Computed values

According to r2SCAN meta-GGA, ordered Hf0.5ZrTi0.5Si3Se (space group Amm2, no. 38) has a volume of 17 Å³ per atom.
At the r2SCAN meta-GGA level, Al1 Ba1 Hf1 La1 O6 (space group R3, no. 146) shows a volume of 13 Å³ per atom.
According to HSE06 hybrid DFT, Al1 Ca2 O5 Sc1 (space group Pnma, no. 62) has a volume of 13 Å³ per atom.
At the r2SCAN+rVV10 level, As4 Ga2 Mg1 Sn1 (space group I-42m, no. 121) shows a volume of 25 Å³ per atom.
According to r2SCAN meta-GGA, lutetium oxyhydroxide (space group Pnma, no. 62) has a volume of 11 Å³ per atom.
At the r2SCAN meta-GGA level, Ca2PtGa3 (space group Cm) shows a volume of 21 Å³ per atom.
Experimentally, B1 Ba2 Cl17 Zr6 (I4/m) has a volume of 25.01 Å³/atom (diffraction). At the r2SCAN+rVV10 level, B1 Ba2 Cl17 Zr6 (space group I4/m, no. 87) shows a volume of 25 Å³ per atom.
At the r2SCAN meta-GGA level, Y2Mg7 (space group R3m) shows a volume of 26 Å³ per atom.